First-principles data

Ti₃Se₅S, ultrathin sheet, +0.5% biaxial strain in its plane; PBE; mean nearest-neighbour distance 2.503 Å; thickness between the outermost atoms 3.107 Å; shortest center-to-vertex distance in the Ti coordination polyhedron 2.421 Å; longest Ti–X distance (X = first-shell neighbor) 2.584 Å
Ag2PdSn (Pm), -2% uniaxial strain along [001]; PBEsol; longest Sn–X distance (X = first-shell neighbor) 3.136 Å; avg. transverse strain εT 0.744 %
hexagonal CoVTe₄ (P-6m2); LDA; average DOS within approximately ±0.2 eV of the Fermi level 0.739 states/eV per atom; spin polarisation near the Fermi level -28.99 %; maximum site-projected spin moment 0.612 μB
trigonal ordered Cd₀.₅Zn₀.₅S₀.₈₇₅Se₀.₁₂₅ (P3m1); r2SCAN+D3(BJ); heat of formation -0.88 eV atom⁻¹
rhombohedral ordered Ga₀.₅Al₁.₅O₃ (R3), +1% uniaxial strain along [11-20]; PBEsol; ΔE vs. the undeformed cell 0.929 meV atom⁻¹; uniaxial stress σ (positive in tension) 3.633 GPa
trigonal ordered In₀.₇₅Al₀.₂₅N (P3m1); PBE; V/N 14.7 Å³ per atom
monoclinic Hf₂Zr₄C₃N₃ (Cm); MACE-MPA-0 (machine-learned potential); V/N 12.4 Å³ per atom
trigonal AuSbSn₂ (P-3m1); PET-OMat-S (machine-learned potential); heat of formation -0.03 eV atom⁻¹
BaCl2 (Pnma), -3.6% biaxial strain in the (001) plane; PBEsol; longest Ba–X distance (X = first-shell neighbor) 3.393 Å; out-of-plane strain ε⊥ for the (001) orientation 3.282 %
monoclinic Nb₂TiVO₈ (Cm), -0.75% uniaxial strain along [010]; MACE-MPA-0 (machine-learned potential); ΔE vs. the undeformed cell 0.377 meV atom⁻¹; uniaxial stress σ (positive in tension) -1.194 GPa
HfTe2 (P-3m1); LDA; heat of formation -0.83 eV atom⁻¹
monoclinic Sn₂Si₄C₃Ge₃ (Cm), +1.2% biaxial strain in the (010) plane; r2SCAN; longest C–X distance (X = first-shell neighbor) 2.321 Å; out-of-plane strain ε⊥ for the (010) orientation -0.718 %
orthorhombic Zr₃Si₃N₈ (Imm2); MACE-MPA-0 (machine-learned potential) (remark: without LO-TO splitting); highest Γ-point phonon frequency 755 cm⁻¹
rhombohedral IrRhCo₂ (R-3m), +2.25% shear strain between [0001] and [1-100]; PBEsol (remark: doubtful); magnetic moment per atom 0.99 μB/atom
tetragonal La₂Co₂O₃Se₂ (I4/mmm), no spin; PBE; computed E_gap 0.00 eV; vs expt.: La2Co2O3Se2 (I4/mmm): optical gap 1.4 eV (powder, absorption onset)
trigonal Au₂AgIn₂ (P3m1), at 6 GPa; PBEsol+D3(BJ); average DOS within approximately ±0.2 eV of the Fermi level 0.347 states/eV per atom
NiAs-type iron(II) sulfide, on the lattice of FeSe; PBE+D2; average DOS within approximately ±0.2 eV of the Fermi level 1.258 states/eV per atom; spin polarisation near the Fermi level -43.89 %; maximum site-projected spin moment 2.724 μB; vs expt.: unstrained FeS (NiAs type, P63/mmc): ordered moment 4 μB (for Fe)
tetragonal ZrCrN₂ (P4/mmm); HSE06; magnetic moment per atom 0.75 μB/atom
trigonal ZrMoN₂ (P-3m1), P-3m1 order with 8% unlike pairs; PBEsol; V/N 10.9 Å³ per atom
cubic VCoSi (F-43m), +1% uniaxial strain along [001]; GW (G0W0 from PBE); computed E_gap 0.84 eV
Al4GeSiS10 (Pmn21); PET-OMat-S (machine-learned potential) (remark: without LO-TO splitting); highest Γ-point phonon frequency 565 cm⁻¹
hexagonal TaWS₄ (P-6m2); rVV10; V/N 19.3 Å³ per atom
Al7P2As5 (R3m); PBEsol; computed smallest valence-to-conduction band gap at the same k-point 2.063 eV
Sr2FeTaO6 (P4/mmm), +1.6% uniaxial strain along [100]; LDA; magnetic moment per atom 0.37 μB/atom
tetragonal barium titanate, +1% uniaxial strain along [001], other dimensions held; GW (G0W0 from LDA); computed E_gap 3.42 eV; vs expt.: unstrained BaTiO3 (perovskite, P4mm): band gap 3.3 eV (approximate)
tetragonal SiC₃ (P-4m2); PET-OMAD-S (machine-learned potential); V/N 7.9 Å³ per atom
cubic MnNiInSn (F-43m); PET-OMat-S (machine-learned potential); V/N 18.4 Å³ per atom
monoclinic ordered GeS₀.₅Te₀.₅ (Cm); PBE0@PBE; computed smallest valence-to-conduction band gap at the same k-point 1.185 eV
rhombohedral K₂RuCl₃Br₃ (R3m); revPBE; average DOS within approximately ±0.2 eV of the Fermi level 0.648 states/eV per atom; spin polarisation near the Fermi level -99.99 %; maximum site-projected spin moment 1.440 μB
tetragonal Mn₃Al (I4/mmm); PET-OMat-S (machine-learned potential); V/N 12.5 Å³ per atom
triclinic NiTa₂O₆ (nickel tantalate) (P-1), -1% biaxial strain in the (001) plane; PBEsol (remark: doubtful); conduction-band effective mass 2.90 m₀
cubic perovskite lead metastannate (Pm-3m); r2SCAN; V/N 13.6 Å³ per atom; vs expt.: PbSnO3 (Fd-3m): volume 15.39 Å³/atom (diffraction)